Calculated properties

C1 In1 N2 Ti4 in P-6m2, no. 187 by GGA-PBEsol -> cell volume per atom 11.9 A^3/atom
La1 Lu1 O8 V2 in I-4m2, no. 119, ε_biax = -2.4% in the (100) plane by DD-RSH-CAM -> calculated band gap 5.92 eV
Pb3 Se5 Sn2 in I4/mmm, no. 139, +1% biaxial strain in (001), no Poisson relaxation by r²SCAN -> avg. NN distance rNN 3.026 angstrom, distance from selenium to the closest atom in its first coordination shell 2.997 angstrom, first-shell Se bond distance (max.) 3.144 angstrom
Al3 As1 P2 in C2/c, no. 15 by BEEF-vdW -> ΔEf -0.26 eV per atom
Mo4 Ta1 W5 in P4/mmm, no. 123, ε_biax = +1.5% in the (001) plane by r²SCAN -> strain perpendicular to the (001) plane -1.129 %
Hg2 P2 Yb1 in P-3m1, no. 164 by GGA-PBEsol (remark: without LO-TO splitting) -> top zone-centre optical mode 231 cm^-1
Pb2 Pd2 U1 in I4/mmm, no. 139 by GGA-PBEsol -> ΔEf 0.20 eV per atom
fcc Co, up-up-down-down spin configuration by r²SCAN (remark: doubtful) -> energy relative to the state initialized with parallel spins 433.1 meV per Co atom
LiScPdGe in P-43m, -1% biaxial strain in the (111) plane by EV93 (remark: doubtful: the cells may differ in a second way, such as a distortion that only some of them made, so their differences needn't come from the stated change) -> average DOS within approximately ±0.4 eV of the Fermi level 0.460 states/eV per atom
Ge1 Se1 Zn1 in P3m1, no. 156 by LDA -> ΔEf -0.07 eV per atom
Cr2 Si2 Y1 in I4/mmm, no. 139, ε_biax = +2% in the (001) plane by PET-OMat-S (machine-learned potential) -> strain-induced change in total energy 5.212 meV per atom, mean biaxial stress (tension positive) 2.573 GPa
Cs4TaNb3N8 in P-4 by LAK -> hole eff. mass (directional harmonic avg.) 0.656 m0
C6H8N2O2 in P21/c, no. 14, under an applied pressure of 2 GPa by HSE06+D3(BJ) (remark: without LO-TO splitting) -> top zone-centre optical mode 3219 cm^-1
Al2 Cd1 Te4 in P-42m, no. 111 by r²SCAN -> bulk modulus 34 GPa
Al8 Cu1 Pt3 Ru4 in I4/mmm, no. 139 by r²SCAN-L -> calculated band gap 0.00 eV
C7H10O5 in P21, at 1.5 GPa by LDA -> electron effective mass m* 3.80 m0
Pd5 Re1 in Cmmm, no. 65, ε_biax = +2.4% in the (001) plane by r²SCAN -> lattice constant a 3.992 angstrom, lattice constant b 11.95 angstrom, unit-cell edge length c 3.783 angstrom, density 13.22 g/cm^3, avg. NN distance rNN 2.691 angstrom, distance from palladium to the closest atom in its first coordination shell 2.680 angstrom
Nb1 Rh2 in Fd-3m, no. 227, lattice fixed to that of NbCo2 by HSE12 -> bulk modulus 642 GPa
O7 Sn2 Ta2 in C2/m, no. 12 by LDA -> hole eff. mass (directional harmonic avg.) 0.716 m0
Ba2SrI6 in P-62m by r²SCAN -> density 5.060 g/cm^3, avg. NN distance rNN 3.544 angstrom, lattice constant a 9.199 angstrom, unit-cell edge length c 5.033 angstrom, mean radius of the first coordination shell around the iodine site 3.902 angstrom
I1 O6 Pb1 Sc1 in P312, no. 149 by r²SCAN+rVV10 -> hole eff. mass (directional harmonic avg.) 0.675 m0
Ga5 Ir2 in C2/c, no. 15, -3% axial strain in the [010] direction by r²SCAN -> average DOS within approximately ±0.4 eV of the Fermi level 0.168 states/eV per atom, strain-induced change in total energy 8.773 meV per atom, uniaxial stress (+ tensile, − compressive) -5.826 GPa
Nb1 Se2 Sn2 Te4 in P3m1, no. 156 by r²SCAN+rVV10 -> average DOS within approximately ±0.2 eV of the Fermi level 0.441 states/eV per atom
RbLi2BrCl2 in Immm, +1.6% uniaxial strain along [010] by r²SCAN -> cell volume per atom 24.7 A^3/atom
pyrite-type PbO2, ε_biax = +1% in the (001) plane by r²SCAN -> cell volume per atom 13.1 A^3/atom [experiment: unstrained PbO2 (P42/mnm): volume 13.87 Å³/atom (diffraction)]
gamma-MoNi3 by r²SCAN+rVV10 -> average DOS within approximately ±0.2 eV of the Fermi level 0.742 states/eV per atom
Mo2 Se10 Sn2 V1 in P-3m1, no. 164 by PET-OMat-S (machine-learned potential) (remark: doubtful: it includes the strain energy of another functional's geometry) -> ΔEf -0.33 eV per atom
Ni3 Pd3 Pt2 in R3m, no. 160 by EAM (force field) -> G_VRH 56.91 GPa, aggregate Young's modulus Y (VRH) 155.3 GPa, C11 291.7 GPa, C12 158.8 GPa, C13 135.2 GPa, C33 280.8 GPa
F1 O1 Sm1 in R-3m, no. 166 by HSE -> largest on-site spin moment 4.910 μB
NbW3S3Se5 in P3m1, +2% biaxial strain in the (0001) plane by r²SCAN+rVV10 -> average DOS within approximately ±0.4 eV of the Fermi level 0.234 states/eV per atom
Ga2 N3 P3 Sb4 in P3m1, no. 156 by rev-vdW-DF2 -> ΔEf 0.24 eV per atom
Na1 O4 U1 in R-3m, no. 166 by r²SCAN+SOC -> average DOS within approximately ±0.2 eV of the Fermi level 0.244 states/eV per atom